With r2SCAN, we obtain for damiaoite (In2Pt) a bulk modulus of 109 GPa.

With SevenNet-0 (machine-learned potential), we obtain for KLiS (space group P-6m2) a bulk modulus of 26 GPa.

With PET-OMAD-S (machine-learned potential), we obtain for Sr3Si5 (space group P-62m, hexagonal) a bulk modulus of 46 GPa.

Calculations on CsBC (space group P-6m2) with PBEsol+D3(BJ) yield a bulk modulus of 119 GPa.

Calculations on Hf3Fe2MnSb6 (space group P-31m, trigonal) with SevenNet-0 (machine-learned potential) (remark: doubtful: it relaxed to a cell whose proportions differ from the given one's by over 8%) yield a bulk modulus of 40 GPa.

Calculations on PdRu3Y4 (space group P4/mmm, tetragonal) with PET-OMat-S (machine-learned potential) yield a bulk modulus of 105 GPa.

With PET-OMAD-S (machine-learned potential), we obtain for Ag2CdSnSSe3 (space group Cm) a bulk modulus of 53 GPa.

Calculations on PtLi2Cs2O4 (space group C2/m, monoclinic) with PBEsol yield a bulk modulus of 60 GPa.

Calculations on Zr2Si3 (space group Fdd2, orthorhombic) with PBEsol yield a bulk modulus of 142 GPa.

With r2SCAN, we obtain for Al2ScSi2 (space group P-3m1, trigonal) a bulk modulus of 88 GPa.

With HSE06, we obtain for TaYGe (space group P4/nmm, tetragonal) a bulk modulus of 114 GPa.

Calculations on Ag4HfMg (space group Cmmm, orthorhombic) with SevenNet-l3i5 (machine-learned potential) yield a bulk modulus of 90 GPa.

Calculations on NiPtGeSi (space group Pmm2, orthorhombic) with HSE06 yield a bulk modulus of 171 GPa.

Calculations on B2PN (space group P-4m2) with PBEsol yield a bulk modulus of 232 GPa.

With PET-MAD-S 1.6 (machine-learned potential), we obtain for In2Sn2IBr5 (space group Cm) a bulk modulus of 10 GPa.

Calculations on AlTaTi (space group P63/mmc, hexagonal) with PBEsol yield a bulk modulus of 156 GPa.

Calculations on CuLiAu6Sc4 (space group I4mm, tetragonal) with PBEsol yield a bulk modulus of 117 GPa.

Calculations on VTiGe (space group I4/mmm, tetragonal) with PBEsol yield a bulk modulus of 163 GPa.

Calculations on Al4Sc5La (space group P4/mmm, tetragonal) with PET-OMat-S (machine-learned potential) yield a bulk modulus of 57 GPa.

Calculations on InIrTiMg (space group F-43m, cubic) with LDA yield a bulk modulus of 158 GPa.

With PET-OMAD-S (machine-learned potential), we obtain for ordered Si0.25Sn0.75O2 (space group C2/m, monoclinic) a bulk modulus of 202 GPa.

Calculations on Pt3Nb5 (space group Cmmm, orthorhombic) with HSE06 yield a bulk modulus of 228 GPa.

With HSE06, we obtain for Al3Ti2Hf2 (space group P6/mmm, hexagonal) a bulk modulus of 118 GPa.

With HSE06, we obtain for AuInO2 (space group R-3m) a bulk modulus of 140 GPa.

With SevenNet-0 (machine-learned potential), we obtain for Ti3TaC2N2 (space group P4/mmm, tetragonal) a bulk modulus of 270 GPa.

With HSE06+D3(BJ), we obtain for WTaSSe3 (space group P3m1, trigonal) a bulk modulus of 68 GPa.

With MACE-MPA-0 (machine-learned potential), we obtain for RhCuAl6 (space group P4/mmm) a bulk modulus of 117 GPa.

Calculations on GaLaSe2 (space group P21, monoclinic) with HISS+SOC yield a bulk modulus of 56 GPa.

With PET-OMAD-S (machine-learned potential), we obtain for zirconium disulphide (ZrS2) (space group P21/m, monoclinic) a bulk modulus of 78 GPa. In the lab, ZrS2 (P-3m1) shows a bulk modulus of 32.7 GPa (powder, synchrotron XRD without pressure medium).

With HSE06, we obtain for Sc3Ga (space group Pm-3m) a bulk modulus of 67 GPa.

Calculations on zinc-blende boron monophosphide with PBEsol yield a bulk modulus of 169 GPa. In the lab, it shows a bulk modulus of 173 GPa (zinc blende, elastic measurements).

Calculations on ordered KMgP0.5As0.5 (space group P4mm, tetragonal) with PBEsol yield a bulk modulus of 31 GPa.